Computed values

Pt$_{5}$Rh$_{2}$Ti (No. 55); r²SCAN; L*: 88; CIELAB a* (+ red, − green): 0.00; CIE b*: 0.00; CIELAB chroma C*: 0.00
Sc6Mg5Al (Cmmm); r²SCAN; absorption cross section per unit volume of a small sphere in water from 400 to 700 nm: 23 μm²/μm³; absorption cross section per unit volume of a small sphere in water from 700 to 1350 nm: 6.0 μm²/μm³
La3Ag2N (Cmmm); r²SCAN; EFG tensor eigenvalue V$_{zz}$ for Ag: -13.4 ×10²¹ V/m²; electric field gradient asymmetry η at the silver nucleus: 0.79; EFG tensor eigenvalue V$_{zz}$ for N: -1.73 ×10²¹ V/m²; electric field gradient asymmetry η at the nitrogen nucleus: 0.27; magnitude of C$_{Q}$(N): 0.855 MHz; highest N NQR frequency: 0.699 MHz
rock-salt LaN (Fm-3m); r²SCAN; first-order pressure coefficient of the electronic gap: -42.2 meV/GPa; calculated derivative of the band gap with respect to ln V: 5.54 eV; calculated V(∂E$_{g}$^dir/∂V): 5.54 eV; hydrostatic bulk modulus: 131 GPa [observed: bulk modulus 135 GPa (rocksalt (B1), powder, 300 K, high-pressure XRD)]
Pt$_{3}$RhSn (No. 63); r²SCAN; ħω_p: 3.69 eV; RMS Fermi velocity: 3.28 ×10⁵ m/s; product of resistivity and mean free path: 13.5 ×10⁻¹⁶ Ω m²; ω$_{p}$,min: 2.69 eV; maximum plasma energy ħω_p: 4.23 eV; electrical resistivity times electron mean free path (ρ·λ) for transport along the best axis: 10.4 ×10⁻¹⁶ Ω m²
ordered Hf$_{0.25}$Zr$_{0.75}$Al$_{2}$ (No. 156); r²SCAN; V/N: 17.4 Å³ per atom
O$_{7}$V$_{2}$Y$_{2}$ (No. 2); r2SCAN+U; V/N: 14.5 Å³ per atom
dilanthanum triselenide (La$_{2}$Se$_{3}$) (No. 11); r2SCAN+rVV10; formation energy: -2.28 eV atom⁻¹ [observed: La2Se3 (cubic, I-43d): formation enthalpy -933 kJ/mol (298 K)]
CeK$_{2}$S$_{6}$Sc$_{2}$ (No. 12); r2SCAN+rVV10 shifted to the HSE06 gap; refractive index at 589 nm normal to the ab plane: 2.19; real part of the refractive index for E ∥ a at 589 nm: 2.53; refractive index for 589 nm light polarised parallel to the b-axis: 2.53
AgBiF$_{2}$O (No. 63); r²SCAN; V/N: 15.4 Å³ per atom
Fe$_{4}$GeW (No. 74); r²SCAN; largest magnetic moment from the spin density integrated over an atomic sphere: 2.61 μB; altermagnetic stabilisation energy, min E$_{other}$ − min E$_{AM}$: -140 meV per magnetic atom
Ga$_{4}$V$_{2}$Y (No. 139); r²SCAN; yttrium 4d occupation number per atom: 2.3; centre of gravity of the occupied Y 4d states with respect to the Fermi energy: -2.70 eV; vanadium 3d occupation number per atom: 3.9; centre of gravity of the occupied V 3d states with respect to the Fermi energy: -1.59 eV; gallium 4s occupation number per atom: 1.0; centre of gravity of the occupied Ga 4s states with respect to the Fermi energy: -7.07 eV